First-principles data

* O6PbSr2Zr in Fm-3m, #225: HSE06@PBE theoretical energy gap 4.52 eV
* Nd4O8PbSr in Amm2, #38: HSE theoretical energy gap 3.97 eV
* SnSi5 in Imm2: GW (G0W0 from PBE) theoretical energy gap 0.80 eV
* As2CoLi2Mn in P-4m2, #115, +1.2% biaxial strain parallel to (001): revTPSS (remark: doubtful) theoretical energy gap 0.00 eV
* perovskite potassium zinc trifluoride, uniaxial strain ∥ [001]: +1%: GGA-PBE theoretical energy gap 3.82 eV
* Mo3Se3Te5W in P3m1, #156, under +3.38% shear between [1-100] and [0001]: rev-vdW-DF2 theoretical energy gap 0.51 eV
* CuK2Sb in Cmcm, #63, -2% biaxial strain parallel to (001): PBE+D3 theoretical energy gap 1.09 eV
* YCI, sheet: r²SCAN theoretical energy gap 0.00 eV
* rock salt lead monoselenide, uniaxial strain ∥ [110]: +1.6%: DFT-LDA theoretical energy gap 0.00 eV [measured: unstrained PbSe (Fm-3m): band gap 0.27 eV (powder, diffuse reflectance)]
* Cd2GeLi4PbS8 in Pm, #6, pressurized to 0.5 GPa: HSE theoretical energy gap 2.43 eV
* Cd2SSe, sheet: HSE theoretical energy gap 1.03 eV
* AlInN2 in P3m1, #156, using the GaAlN2 cell parameters: GW (G0W0 from PBE) theoretical energy gap 1.78 eV [measured: Al0.5In0.5N (alloy, wurtzite, P63mc): optical gap 2.56 eV (film, sputtered on sapphire, degenerate n-type 10^20-10^21 cm-3, Burstein-Moss shifted)]
* GeHf2O6 in C222, +1% biaxial strain in the (100) plane: GGA-PBE theoretical energy gap 4.26 eV
* Ga2InP3 in Cm, #8: GGA-PBEsol theoretical energy gap 1.05 eV
* perovskite AlCTi3, pressurized to 2 GPa: GGA-PBE theoretical energy gap 0.00 eV
* PtCuAl4 in P4/mmm, at 2.5 GPa: TPSS theoretical energy gap 0.00 eV
* hexagonal close-packed rhenium, uniaxial strain ∥ [1-100]: +1.6%: DFT-LDA theoretical energy gap 0.00 eV [measured: unstrained Re (P63/mmc): band gap 0 eV (a metal, no gap)]
* γ-phosphorus(V) nitride, -2.4% biaxial strain parallel to (001): PBE0@PBE theoretical energy gap 4.78 eV [measured: P3N5 (amorphous): optical gap 5.1 eV (film, approximate value)]
* GeS3SeSn in P3m1, #156, -1.5% biaxial strain parallel to (0001): DFT-LDA theoretical energy gap 0.00 eV
* GaInN2 in Pmc21, #26, uniaxial strain ∥ [010]: -0.75%: GGA-PBEsol theoretical energy gap 0.51 eV [measured: In0.5Ga0.5N (alloy, wurtzite, P63mc): band gap 1.75 eV (film, 295 K, optical absorption)]
* HfO6Pb2Zr in R3m, #160: vdW-DF-cx theoretical energy gap 3.01 eV
* S3Se3Te2Zr4 in Pm, #6: DFT-LDA theoretical energy gap 0.00 eV
* beta-AlNi, using the AlCu cell parameters: SCAN theoretical energy gap 0.00 eV [measured: unstrained AlNi (CsCl structure, Pm-3m): band gap 0 eV (metallic, no gap)]
* O8SiTi3 in R-3, #148: HSE theoretical energy gap 2.80 eV
* Si4TiW in Amm2, #38: r²SCAN theoretical energy gap 0.00 eV
* Co3Ni2Si10 in I4/mmm, #139: r²SCAN theoretical energy gap 0.00 eV
* LaRu3Si2 in P6/mmm, #191, uniaxial strain ∥ [0001]: -1.5%: GGA-PBEsol theoretical energy gap 0.00 eV [measured: unstrained LaRu3Si2 (phase not stated): band gap 0 eV (a metal, no gap)]
* Ge3N8Si3 in Pm, #6, +0.75% biaxial strain parallel to (001): SCAN theoretical energy gap 3.65 eV
* RbCd4As3 in R-3m: GGA-PBE theoretical energy gap 0.00 eV
* zinc blende carborundum, +1.5% biaxial strain parallel to (001): PBE+D3 theoretical energy gap 1.13 eV [measured: unstrained SiC (3C, F-43m): band gap 2.2 eV (298 K)]
* Bi3GeSbSe7 in P3m1, #156: PBE0@PBE (remark: doubtful: the step to a band edge, which was taken from another method's bands, may not hold here) theoretical energy gap 0.87 eV
* SrSi2 in P6/mmm: GGA-PBE theoretical energy gap 0.00 eV [measured: SrSi2 (P4132): band gap 0.04 eV (infrared optical conductivity)]